Calculated properties

compound, space group, case, theory, remark, result, experimental value
Li2 Nb1 O6 Ta1 (11-20) surface, R-3, 7.8-Å-thick slab, GGA-PBE, -, surface energy per unit area 1.1 J m-2, -
Ag1 Al2 Cu1, R3m, -, GGA-PBE, -, lowest zone-centre optic mode frequency (negative when imaginary) 75.12 1/cm, -
Al1 B2 N4 Sc1, Pm, -, HSE, -, calculated band gap 3.6 eV, -
sodium cuprate(III) (NaCuO2), C2/m, "(010) slab, 8.3-Å-thick slab", GGA-PBEsol, -, E_vac − E_CBM 3.7 eV, -
fcc elemental ruthenium (001) surface, -, 9.5-Å-thick slab, GGA-PBE, -, vacuum work function 4.8 eV, "Ru (P63/mmc): work function = 5.44 eV (single crystal, (001) face)"
Mo1 S4 W1, R3m, "neutral antisite sulfur on the tungsten sublattice (S_W), 24-atom cell, μ_i = μ_i(pure element)", LDA, doubtful: it includes the strain energy of another functional's geometry, E_f 6.2 eV, -
AlIn3Ga2Sb6, P1, -, r²SCAN, -, heat of formation -0.2 eV per atom, -
Al2 As1 P1, P-4m2, "nitrogen at the phosphorus position (N_P), substituted fraction x = 1/8", GGA-PBEsol, doubtful, energy of substitution -0.2 eV, -
rutile titanium(IV) oxide (110) surface, P4_2/mnm, 12.9-Å-thick slab, LDA, -, E_vac − E_CBM 5.6 eV, "TiO2 (rutile, P42/mnm): electron affinity = 3.9 eV (approximate)"
N3 Nb1 Ti2 (001) surface, I4/mmm, 6.4-Å-thick slab, r²SCAN, -, vacuum work function 3.0 eV, -
omega-phase titanium (10-10) surface, -, 14.5-Å-thick slab, GGA-PBE, -, N(E) within ~0.2 eV of E_F 1.206 states/eV per atom, -
O3 Sc1 Y1, C2/m, -, optB88-vdW, -, volume per atom 13 Å^3/atom, -
Sr2SeS, P4/nmm, "neutral Se vacancy (site 2 of 2), 32-atom cell, from the pure elements", PBE+D3(BJ), doubtful: it includes the strain energy of another functional's geometry, E_f 5.4 eV, -
Ge1 Se4 Sn1, P2/m, -, PBE+D3(BJ), -, average interlayer spacing 5.918 Å, -
layered LiTiO2, R-3m, "(11-20) surface, 8.6 Å film", GGA-PBE, -, vacuum work function 2.9 eV, -
Cd3 Se2 Te1, P2_1, "antimony at the selenium position (Sb_Se) (site 1 of 2), substituted fraction x = 1/8", GGA-PBEsol, -, calculated energy gap between occupied and unoccupied states 0.000 eV, -
CsCl-type PdAl, -, "neutral interstitial nitrogen (N_i), supercell of 32 atoms", GGA-PBE, -, largest displacement of a host atom 0.256 Å, -
gallium mononitride (GaN), Cmc2_1, with +1.2% equibiaxial strain applied parallel to (11-20), r²SCAN, -, calculated max. energy gap near E_F 2.471 eV; calculated energy gap between occupied and unoccupied states 2.471 eV, "unstrained GaN (wurtzite, P63mc): band gap = 3.5 eV"
InAlNSb, R3m, "C substituting for N, 1 in 7", LDA, -, lattice parameter along the a axis 3.821 Å; lattice parameter c 19.73 Å; ⟨d_NN⟩ at the dopant site 1.928 Å; volume change per atom -0.307 %, -
Al1 In1 N5 Sc2 Y1, Imm2, -, SevenNet-l3i5 (machine-learned potential), -, volume per atom 12 Å^3/atom, -
Al1 In1 P1 Sb1, R3m, "neutral vacant aluminum site (Va_Al), supercell of 28 atoms", r²SCAN, -, average outward displacement of the defect's nearest neighbors -0.309 Å; largest displacement of a host atom 0.373 Å, -
GeSb2Se4, R3m, "sheet, 1 layer", GGA-PBE, doubtful, E_vac − E_CBM 5.7 eV, -
hexagonal tantalum disilicide, -, -, GGA-PBEsol, -, calculated band gap 0.0 eV, "band gap = 0 eV (a metal, no gap)"
Cu1 La1 O3, R-3c, -, GGA-PBEsol, -, volume per atom 11 Å^3/atom, volume = 11.54 Å³/atom (diffraction)
Cd1 Mg1 Te4 Zn2, P-4m2, "neutral vacant magnesium site (Va_Mg), 32-atom cell, μ_i = μ_i(pure element)", r²SCAN, doubtful: it includes the strain energy of another functional's geometry, E_f 4.0 eV, -
gamma-copper monobromide (110) surface, -, 6.1-Å-thick slab, CHGNet 0.3.0 (machine-learned potential), -, surface energy per unit area 0.0 J m-2, -
Al1 As1 Ga3 P2 Sb1, Aem2, "mercury at the aluminum position (Hg_Al), substituted fraction x = 1/4", r2SCAN+SOC, doubtful: it includes the strain energy of another functional's geometry, energy of substitution 1.8 eV, -
Cs2 I6 Mn1 Ni1, P-3m1, "neutral vacant iodine site (Va_I), supercell of 30 atoms", GGA-PBE, -, cell spin magnetic moment 9.998 μ_B; max. atomic spin moment m_s 4.308 μ_B, -
scheelite calcium wolframate, -, -, GGA-PBE, -, lattice parameter along the a axis 5.304 Å; lattice parameter c 11.51 Å; density 5.908 g/cm³; mean NN distance 1.917 Å; minimum atomic pair distance r_min 1.808 Å, "a = 5.25, c = 11.39 Å (scheelite), density = 6.1 g/cm³ (scheelite, specific gravity)"
zinc-blende magnesium selenide, F-43m, -, rSCAN, -, volume per atom 26 Å^3/atom, -
diamond cubic elemental silicon, Fd-3m, -, HSE, -, calculated band gap 1.2 eV, band gap = 1.12 eV (diamond structure)
C14 Laves phase BaMg2 (10-10) surface, -, 5.7-Å-thick slab, GGA-PBEsol, -, vacuum work function 2.5 eV, -